AM05 gives SrLa2SnO6 [R3] (R3 order with 67% unlike pairs) (remark: doubtful: it includes the strain energy of another functional's geometry) an energy relative to the R3 order with 71% unlike pairs of -4.530 meV/atom.

DFT-PBEsol predicts that Mn2Co5Pt [P4mm] (+3% biaxial strain in the (110) plane, other dimensions held) has a magnetic moment of 1.97 μB per atom.

DFT-PBEsol gives MgMoN2 [P63/mmc] (-0.5% uniaxial strain along [11-20]) a theoretical band gap of 0.76 eV.

DFT-HSE06 predicts that orthorhombic Sc₂AsSe [Pmmn] has a lowest optical phonon at the zone centre (negative if imaginary) of 94.59 cm⁻¹.

DFT-HSE06 gives trigonal NiPd₃InSb [P3m1] (remark: doubtful: it includes the strain energy of another functional's geometry) a formation energy of -0.49 eV per atom.

DFT-r2SCAN gives tetragonal BaAg₂PbSi [I4mm] a volume of 25.1 Å³ per atom.

DFT-PBEsol predicts that triclinic FeMn₃Ni₃ [P1] has a magnetic moment of 0.00 μB per atom.

DFT-PBEsol gives orthorhombic GaSc₂N₃ [Amm2] a hole mass (harmonic mean over directions) of 0.368 m_e.

AM05 predicts that L12 CoPt₃ (+2% biaxial strain parallel to (110)) has a volume of 14.3 Å³ per atom. Measurements on unstrained CoPt3 (Pm-3m) find a volume of 14.06 Å³/atom (diffraction).

DFT-r2SCAN predicts that rock-salt YN [Fm-3m] (+3.38% shear strain between [001] and [110]) has a theoretical smallest direct gap of 0.905 eV. As measured, unstrained YN (Fm-3m) has a smallest direct gap of 1.45 eV (powder, optical absorption edge).

PET-OMAD-S (machine-learned potential) gives monoclinic Bi₃Sb₂Te₂ [C2/m] a bulk modulus of 41 GPa.

rev-vdW-DF2 predicts that monoclinic Ca₂Pd₆Ga [C2/m] has a density of states within about 0.2 eV of the Fermi level of 0.382 states/eV per atom.